Crystal & Space group & System & experiment & Theory & Remark & Result \\
\hline
V2S3Te & P3m1, no. 156 & - & - & HSEsol & - & largest local spin magnetic moment μ_spin 1.117 Bohr magnetons \\
LiMnVO4 (lithium manganese vanadium oxide) & Cmcm, no. 63 & - & - & DFT-r2SCAN & - & largest local spin magnetic moment μ_spin 4.490 Bohr magnetons \\
alpha-CoSO4 & - & in the ferromagnetic phase & CoSO4 (CrVO4 type, Cmcm): ordered moment = 3.3 μB (for Co) & PBE+U & - & largest local spin magnetic moment μ_spin 2.597 Bohr magnetons \\
rutile FeF2 & P42/mnm & +2% uniaxial strain along [100] & unstrained FeF2 (P42/mnm): ordered moment = 4.05 μB (for Fe, at a low temperature) & WC & - & largest local spin magnetic moment μ_spin 3.486 Bohr magnetons; energy difference ΔE with respect to the unstrained lattice 0.421 meV per atom; σ (uniaxial, tension positive) 0.838 GPa \\
Ti-V-Sn compound Ti3V3Sn5 & P63/mmc, no. 194 & - & - & DFT-PBE & - & largest local spin magnetic moment μ_spin 1.360 Bohr magnetons \\
Na2Mn2Nb4O13 (sodium manganese niobium oxide) & C2/m, no. 12 & - & - & DFT-r2SCAN & - & largest local spin magnetic moment μ_spin 4.490 Bohr magnetons \\
ScBi2FeO6 (scandium bismuth iron oxide) & R3, no. 146 & under biaxial strain of +3% in the (0001) plane, other dimensions fixed & - & DFT-PBE & - & largest local spin magnetic moment μ_spin 3.920 Bohr magnetons; harmonic average of the effective mass of holes over crystal directions 3.201 m_e; energy difference ΔE with respect to the unstrained lattice 21.03 meV per atom; ⟨σ∥⟩ (tension positive) 7.548 GPa \\
LaGdV2O6 (lanthanum gadolinium vanadium oxide) & P4/mmm, no. 123 & - & - & PBE+U & not the ground state & largest local spin magnetic moment μ_spin 6.899 Bohr magnetons \\
EuSrAsI & R3m, no. 160 & under +2.25% shear between [1-100] and [0001] & - & HSEsol & - & largest local spin magnetic moment μ_spin 6.731 Bohr magnetons \\
VMn3O6 (vanadium manganese oxide) & Cmmm, no. 65 & - & - & DFT-r2SCAN & - & largest local spin magnetic moment μ_spin 3.850 Bohr magnetons \\
Ni3TeO6 & R3, no. 146 & - & ordered moment = 1.93 μB (for Ni, 1.5 K, neutron powder diffraction) & DFT-PBEsol & - & largest local spin magnetic moment μ_spin 1.448 Bohr magnetons \\
MnVGaSn2 & Cmce & - & - & DFT-PBE & - & largest local spin magnetic moment μ_spin 2.640 Bohr magnetons \\